Simulation summary

[r²SCAN] N1 O1 Zr6 (R-3): calculated band-gap energy = 0.00 eV
[HSE06] Ba2 Sn1 (Pnma): calculated band-gap energy = 0.37 eV
[HSE06] Ag2 K1 S4 Sb1 (I-42m): calculated band-gap energy = 1.71 eV
[HSE06] Ba1 C4 O4 (I4/mcm): calculated band-gap energy = 4.18 eV
[HSE06] Cl1 Cu1 O2 Pb1 (Cmcm): calculated band-gap energy = 1.81 eV
[HSE06] As1 Cd1 Na1 O4 (Pnma): calculated band-gap energy = 4.06 eV
[r2SCAN+U] Cu1 Li2 O8 W2 (P-1): calculated band-gap energy = 1.52 eV
[an optimally tuned hybrid with spin-orbit coupling] Mo4 O15 Y2 (P2₁/c): calculated band-gap energy = 5.74 eV [expt.: band gap = 3.5 eV (monoclinic, powder, UV-vis diffuse reflectance)]
[r2SCANh] Au8 S16 Sc7 Ti1 (R-3m): calculated band-gap energy = 1.75 eV
[HSE06] Cd2 Cu1 In1 S4 (I-42m): calculated band-gap energy = 1.51 eV
[DD-RSH-CAM with spin-orbit coupling] Cd2 In1 Na1 Te4 (I-42m): calculated band-gap energy = 1.97 eV
[GW (G0W0@r2SCAN)] TaRuSb (F-43m), start: r²SCAN: calculated band-gap energy = 0.94 eV
[HSE06] Br1 In2 Li1 S3 (Ima2): calculated band-gap energy = 2.96 eV
[r²SCAN] Cs3 I1 O5 (Cmcm): calculated band-gap energy = 2.80 eV
[DD-RSH-CAM with spin-orbit coupling] Ga1 N1 O2 Zn2 (Cmc2₁): calculated band-gap energy = 3.53 eV
[an optimally tuned hybrid with spin-orbit coupling] Ga2 Te3 (Cc): calculated band-gap energy = 1.31 eV [expt.: Ga2 Te3 (defect zincblende, F-43m): band gap = 1.35 eV]
[an optimally tuned hybrid with spin-orbit coupling] Be2 La2 O5 (C2/c): calculated band-gap energy = 6.42 eV
[HSE06] O8 Sr3 Ta2 (C2/c): calculated band-gap energy = 5.67 eV
[HSE06] MgSc2Si2O8 (P21/c): calculated band-gap energy = 6.57 eV
[HSE06] Be2 Ge1 O4 (R-3): calculated band-gap energy = 6.22 eV
[r2SCAN+rVV10] Ni1 O2 Rb2 (I4/mmm): calculated band-gap energy = 2.01 eV
[HSE06] α-Se₄N₄: calculated band-gap energy = 2.73 eV
[GW (G0W0@HSE06)] As4 Cd1 In4 Se1 (R3m), start: HSE06: calculated band-gap energy = 0.42 eV
[HSE06] Hg2SnSiP4 (I-4): calculated band-gap energy = 1.17 eV